According to SCAN, GaAlAsSb [R3m, No. 160] (uniaxial strain ∥ [0001]: +1%) has a calculated Eg^dir of 0.678 eV. When WMoS2Se2 (alloy, P63/mmc) is measured, the optical gap is 1.74 eV (nanostructure, UV-Vis absorbance). According to PBE+D3(BJ), WMoS2Se2 [P3m1, No. 156] (+4.5% biaxial (0001) strain at constant perpendicular cell length) has a calculated Eg^dir of 1.038 eV.